| compound | symmetry | case | theory | remark | result | lab value |
|---|---|---|---|---|---|---|
| ScInN2 | Pmn21 | C substituting for N (next to 1 In and 3 Sc), 1 in 16 | DFT-PBEsol | - | calculated E_LUMO − E_HOMO 0.334 eV | - |
| titanium dioxide(B) | C2/m | (001) facet, t_film = 6.3 Å | DFT-PBEsol | - | ionisation energy 6.93 eV | TiO2 (P42/mnm): ionisation energy = 7.36 eV (single crystal, (001) face, photoelectron spectroscopy) |
| Ga7 Li4 Pt4 Zn1 | Immm | dopants on nearby sites | DFT-PBE | doubtful: it includes the strain energy of another functional's geometry | E_int of the pair (< 0 for attraction) 0.047 eV | - |
| ferroelectric lithium tantalate (11-20) surface | R3c | t_film = 10.3 Å | DFT-PBEsol | - | calculated band-gap energy 3.42 eV | bulk LiTaO3 (R3c): band gap = 4.7 eV |
| ordered FeS0.5Se0.5 | P4mm | - | rev-vdW-DF2 | - | density of states within about 0.2 eV of the Fermi energy 0.632 states/eV per atom; mean Fermi velocity ⟨vF⟩ 2.733 10⁵ m/s | - |
| I4 S3 Sb4 Se1 | Pm | - | DFT-PBEsol | - | crystal density 4.984 g/cm^3; average nearest-neighbor distance 2.736 angstrom; lattice parameter a 9.426 angstrom; unit cell dimension b 4.060 angstrom; lattice parameter c 10.19 angstrom; angle β between the conventional lattice vectors a and c 90.81 degrees | - |
| zirconium germanate | Pmn21 | - | DFT-PBEsol | - | crystal density 3.494 g/cm^3; average nearest-neighbor distance 1.833 angstrom; lattice parameter a 3.848 angstrom; average bond length from Zr to its 5 closest atoms 2.019 angstrom | - |
| C1 N3 Ti4 | Pm-3m | - | GFN1-xTB (tight binding) | - | B0 248 GPa | - |
| tolbachite (copper(II) chloride) | - | isolated sheet, 2 layers thick | r²SCAN+D3(BJ) | - | calculated band-gap energy 0.76 eV | - |
| Al2 Ba1 Te4 (100) surface | I422 | t_film = 16.9 Å | DFT-HSE06 | - | electron affinity 3.45 eV | - |
| Nb2CAs MAX phase | - | V_C^{0} defect, simulation box of 32 atoms | vdW-DF-cx | - | density of states within about 0.4 eV of the Fermi energy 0.362 states/eV per atom | - |
| Hf3TiC4 | R-3m | neutral C vacancy (next to 6 Hf), 32-atom cell, from the pure elements | SevenNet-l3i5 (machine-learned potential) | - | defect formation enthalpy ΔHf 1.49 eV | - |
| As2 Ga3 Sb1 (11-20) surface | P3m1 | t_film = 6.3 Å | DFT-PBE | - | ionisation energy 4.89 eV | - |
| Cu1 O2 Sn1 | P4mm | - | DFT (LDA) | doubtful | density of states within about 0.4 eV of the Fermi energy 0.444 states/eV per atom | - |
| In4 S1 Se1 Te2 | P3m1 | Sb_S defect, sublattice concentration 1/4 | PBE+D3(BJ) | - | lattice parameter a 4.178 angstrom; lattice parameter c 16.99 angstrom; doped-site bond distance d_avg, averaged over the 3 nearest neighbours 2.792 angstrom; change in average atomic volume 1.897 % | - |
| Cd2 Hg1 S1 Se2 (100) surface | Imm2 | t_film = 4.3 Å | HSE06@PBE | - | calculated band-gap energy 2.39 eV | - |
| Ga4 S1 Se1 Te2 | P3m1 | Zn_Ga defect (site 1 of 4), sublattice concentration 1/16 | PBE+D3(BJ) | - | substitution energy E_sub 0.37 eV | - |
| C1 Ge1 Si2 | Pmc21 | P_Ge defect, 12.5% P doping | DFT-r2SCAN | - | lattice parameter a 3.459 angstrom; unit cell dimension b 6.064 angstrom; lattice parameter c 5.682 angstrom; doped-site bond distance d_avg, averaged over the 4 nearest neighbours 2.309 angstrom; change in average atomic volume -0.665 % | - |
| Al3 Ga2 In1 N6 | P3m1 | Ga_Al^{0} defect (site 1 of 3), simulation box of 36 atoms | PBE+D3(BJ) | - | calculated maximum gap around the Fermi energy 1.233 eV; calculated E_LUMO − E_HOMO 1.233 eV | - |
| zirconia (100) surface | P42/nmc | t_film = 3.6 Å | DFT-PBE | - | electron affinity 2.62 eV | ZrO2 (phase not stated): electron affinity = 2.07 eV |
| Au1 Pt1 (11-20) surface | P-6m2 | t_film = 8.3 Å | DFT-PBEsol | - | average nearest-neighbor distance 2.662 angstrom; film thickness t from the outermost nuclear positions 7.062 angstrom; shortest interatomic contact 2.583 angstrom | - |
| C2 Hf2 N1 Zr1 | C2 | - | DFT-PBEsol | doubtful: it includes the strain energy of another functional's geometry | ΔH_mix relative to ZrHf2N3 (Immm) and ZrHf2C3 (Immm) -57.96 meV/atom | - |
| GeSi3C3Sn | P3m1 | Ga substituting for Ge, 1 in 4 | PET-OMat-S (machine-learned potential) | - | substitution energy E_sub -0.19 eV | - |
| Al2 As2 Ga1 P1 | Imm2 | - | GLLB-SC | - | calculated band-gap energy 2.47 eV | - |
| HfZr2TiSe8 | P2/m | sheet, 2 layers | DFT (LDA) | - | electron affinity 5.66 eV | - |
| B2 CoFe (110) surface | - | t_film = 11.9 Å | DFT-r2SCAN | - | density of states within about 0.2 eV of the Fermi energy 0.405 states/eV per atom; maximum local spin moment 3.042 Bohr magnetons | - |
| Au1 Cu1 (100) surface | Pmmn | t_film = 5.6 Å | DFT (LDA) | doubtful: it includes the strain energy of another functional's geometry | γ_surf 1.66 J m⁻² | - |
| TaP | I41md | - | DFT-PBEsol | doubtful | elastic stiffness constant C44 112.1 GPa; Poisson's ratio (Hill) 0.258; longitudinal wave velocity of the polycrystalline aggregate 5.846 km s⁻¹; transverse sound velocity vt of the polycrystalline aggregate 3.340 km s⁻¹; Debye temperature from elastic wave velocities 443.6 K | - |
| PtAsF | P3m1 | sheet, 1 layer | rev-vdW-DF2 | doubtful | cleavage energy 0.59 J m⁻² | - |
| NaTaO3 | R3c | - | DFT-PBEsol | - | formation enthalpy -2.73 eV/atom | NaTaO3 (orthorhombic perovskite, Pnma): formation enthalpy = -1378 kJ/mol, or -2.856 eV/atom (powder, 298 K, oxide melt solution calorimetry with thermochemical cycle) |
| Ge1 Se1 Sn1 Te1 | - | isolated sheet | PET-MAD-S 1.6 (machine-learned potential) | doubtful: it relaxed to a cell whose proportions differ from the given one's by over 8% | alloy formation energy referenced to the corresponding SnGeSe2 and SnGeTe2 sheets 11.86 meV/atom | - |
| Mg2 O3 Zn1 | Immm | - | PBEsol+D3(BJ) | - | calculated minimum direct band gap 3.233 eV | - |